Calculated properties

molybdenum mononitride (MoN) (space group P6₃/mmc), at 3 GPa; PBEsol; volume 9.7 Å³ per atom; vs observed: MoN (P63mc) at ambient pressure: volume 10.01 Å³/atom (diffraction)
Ru₂AgCu₃ (space group Amm2), at 6 GPa; BEEF-vdW; volume 13.6 Å³ per atom
RuCu₃ (space group Pmmm); PET-MAD-S 1.6 (machine-learned potential); volume 12.2 Å³ per atom
Nb₂VCN₂ (space group Cm); PBEsol; volume 10.1 Å³ per atom
PtNiCuAl₂ (space group Cm); EAM (force field); volume 14.6 Å³ per atom
Mg₃FeO₄ (space group Pm3̄m); SevenNet-l3i5 (machine-learned potential) (remark: not the ground state); volume 9.8 Å³ per atom
Ta₂Mo (space group C2/m); vdW-DF-cx; volume 16.8 Å³ per atom
Cd₃SnS₃Te (space group R3m); PBEsol; volume 27.5 Å³ per atom
AgBi₃S₆ (space group P1̄), -0.8% uniaxial strain along [010]; PBEsol; volume 23.9 Å³ per atom
chalcopyrite zinc germanium phosphide, +2.4% biaxial strain in the (001) plane; MACE-MPA-0 (machine-learned potential); volume 20.9 Å³ per atom; vs observed: unstrained ZnGeP2 (I-42d): volume 20.05 Å³/atom (diffraction)
Sr2Sn2AsP (space group Pm); r²SCAN; volume 29.1 Å³ per atom
InGa₂P₂Sb (space group Cm); r²SCAN; volume 24.9 Å³ per atom